First-principles data

MgPtAs2 (R3m) by LDA → enthalpy of formation -0.1 eV atom⁻¹
InScMn2O6 (P-3m1) by PBE (remark: doubtful: it includes the strain energy of another functional's geometry) → enthalpy of formation -2.1 eV atom⁻¹
Cd3BN3 (P4/mmm) by rVV10 → enthalpy of formation 0.1 eV atom⁻¹
KLaHfBiO6 (F-43m) by PBE (remark: doubtful: it includes the strain energy of another functional's geometry) → enthalpy of formation -2.2 eV atom⁻¹
Cu2Al2SSe3 (C2) by PET-OMat-S (machine-learned potential) → enthalpy of formation -0.7 eV atom⁻¹
RuAsP (Pmn21) by PET-MAD-S 1.6+D3(BJ) (machine-learned potential) → enthalpy of formation -0.6 eV atom⁻¹
NiCd (P-6m2) by MACE-MPA-0 (machine-learned potential) → enthalpy of formation 0.2 eV atom⁻¹
SrNbSbS6 (P312) by r2SCAN (remark: doubtful: it includes the strain energy of another functional's geometry) → enthalpy of formation -1.0 eV atom⁻¹
TiSnS4 (Cmmm) by PBE → enthalpy of formation -0.7 eV atom⁻¹
La2LuTaO7 (Cmmm) by PBE → enthalpy of formation -3.3 eV atom⁻¹
RbLiMnO2 (C2/m) by PBE+U → enthalpy of formation -1.8 eV atom⁻¹
Ba2BiTaO6 (Pmm2) by rev-vdW-DF2 → enthalpy of formation -2.6 eV atom⁻¹
LiAgCl2 (I41/amd) by PET-MAD-S 1.6 (machine-learned potential) → enthalpy of formation -1.4 eV atom⁻¹
ReNi2Si (Fm-3m) by optB86b-vdW → enthalpy of formation 0.1 eV atom⁻¹
HfAl (P-6m2) by MACE-MPA-0 (machine-learned potential) → enthalpy of formation -0.2 eV atom⁻¹; vs measured: HfAl (Cmcm): formation enthalpy -79.79 kJ/mol (direct synthesis calorimetry)
Zr2Ta (P3m1) by PET-MAD-S 1.6 (machine-learned potential) → enthalpy of formation 0.1 eV atom⁻¹